Ca₄CI₄ [I4/mmm] by DFT (PBE) (remark: doubtful: it includes the strain energy of another functional's geometry) → E_f -0.99 eV atom⁻¹
Ga₂AlP₂As [Imm2] by DFT (PBEsol) → calculated Eg (direct) 1.660 eV
Al₆TeSe₃S₂, 2D form by HSE06@PBE (remark: doubtful) → ionisation energy 6.39 eV
NbMnSi [P6̄2m], -3% biaxial strain in the (0001) plane by DFT (PBEsol) → strain perpendicular to the (0001) plane 4.887 %
Cu₄PtNi₂Al [R3̄m] by PW91 → near-Fermi-level density of states (DOS, window half-width ≈ 0.2 eV) 0.502 states/eV per atom
Cr₄S₃OBr₄, 2D form, +1% biaxial strain in its plane by DFT (LDA) → magnetization M 1.00 μ_B/atom
ordered La₄N₂Te₁.₅Se₁.₅ [Pm] by revPBE (remark: doubtful: it includes the strain energy of another functional's geometry) → E_f -1.71 eV atom⁻¹
NbMn₂Al [Fm3̄m], +0.5% biaxial strain in the (001) plane by DFT (PBE) → V/N 13.6 A^3/atom
GeTiO₄ [F4̄3m] by DFT (PBE) → polycrystalline Poisson's ratio ν (Hill average) 0.398, speed of sound (longitudinal, polycrystalline) 7.545 km/s, transverse elastic wave velocity in the polycrystal 3.111 km/s, ΘD (elastic) 367.9 K
Ag2MnVF7 [Imma] by PBE+U → length of lattice vector a 7.656 Å, lattice parameter b 10.84 Å, length of lattice vector c 7.871 Å
Fe2Co2PdNi3 [Pmm2], +2% biaxial strain in the (001) plane by DFT (PBE) → magnetization M 1.41 μ_B/atom
GeTe₃S [Cm] by rev-vdW-DF2 → near-Fermi-level density of states (DOS, window half-width ≈ 0.2 eV) 0.298 states/eV per atom
LaFeO3 [R-3c] by DFT (PBE) → magnetization M 0.58 μ_B/atom [measured: LaFeO3 (orthorhombic perovskite, Pnma): saturation moment per atom 0.0088 μB (single crystal, in a saturating field, weak ferromagnetic moment of canted antiferromagnet)]
CO₂ (carbon dioxide) [C222₁] by HSE06@PBE → calculated Eg (direct) 9.383 eV
Ca₂LaRuO₆ [R3̄] by MACE-MPA-0 (machine-learned potential) (remark: not the ground state) → V/N 14.3 A^3/atom
Mg4CdZnAs4 [Pm] by DFT (PBEsol) → E_f -0.45 eV atom⁻¹
PdAs₂ (palladium diarsenide) [I4/mmm], +2.4% biaxial strain in the (001) plane, other dimensions held by DFT (PBEsol) → near-Fermi-level density of states (DOS, window half-width ≈ 0.2 eV) 0.425 states/eV per atom, average vF 7.695 10⁵ m/s
ordered HfS₁.₇₅Se₀.₂₅ [P3m1], -0.75% biaxial strain in the (0001) plane by PBE+D3(BJ) (remark: without LO-TO splitting) → top zone-centre optical mode 331 cm-1
Li₂RhGa [F4̄3m] by DFT (LDA) (remark: without LO-TO splitting) → top zone-centre optical mode 452 cm-1
MnP-type platinum monosilicide, at 3 GPa by DFT (r2SCAN) → V/N 14.8 A^3/atom [measured: PtSi (Pnma) at ambient pressure: volume 14.79 Å³/atom (diffraction)]
YAlO₃ (yttrium monoaluminate) [Imma] by DFT (PBE) → crystallographic density Dx 5.235 g/cc, average distance from each atom to its closest neighbor 1.974 Å, length of lattice vector a 5.250 Å, lattice parameter b 7.504 Å, length of lattice vector c 5.278 Å, minimum distance from Al to any other atom 1.900 Å [measured: YAlO3 (Pnma): density 5.37 g/cm³ (298 K, Ce-activated)]
Hf₂SiN₄ [Cc] by SevenNet-0 (machine-learned potential) → E_f -1.40 eV atom⁻¹
ordered Ga₀.₂₅Sc₀.₂₅Al₀.₅N [R3̄m] by PET-OMat-S (machine-learned potential) → E_f -1.08 eV atom⁻¹
Ti₂NbN₃ [Immm], +2.25% biaxial strain in the (001) plane, other dimensions held by rev-vdW-DF2 → near-Fermi-level density of states (DOS, window half-width ≈ 0.2 eV) 0.456 states/eV per atom